Simulation summary

DFT-r2SCAN run on post-perovskite magnesium metagermanate, Mo substituting for Mg, 1 out of 6 (remark: doubtful: the moment doesn't fit the electron count, so bands are partly filled on this k-mesh) finished: computed widest gap in the density of states around E_F = 2.492 eV, computed gap between the highest occupied and lowest unoccupied levels = 0.000 eV; vs measured: undoped MgGeO3 (Pbca): optical gap 5.68 eV (polycrystal, 295 K, diffuse reflectance)
HISS run on TaNb3O10 in No. 1 finished: computed widest gap in the density of states around E_F = 4.527 eV, computed gap between the highest occupied and lowest unoccupied levels = 4.527 eV
PBE0-1/3 run on stannite Cu2ZnGeS4 in I-42m, Cl substituting for S, 5% Cl (remark: doubtful) finished: computed widest gap in the density of states around E_F = 2.281 eV; vs measured: undoped Cu2ZnGeS4 (stannite, I-42m): band gap 2.25 eV (300 K, direct)
DD-r2SCANH run on Pb2CdS3 in No. 164 finished: computed widest gap in the density of states around E_F = 1.441 eV, computed gap between the highest occupied and lowest unoccupied levels = 1.441 eV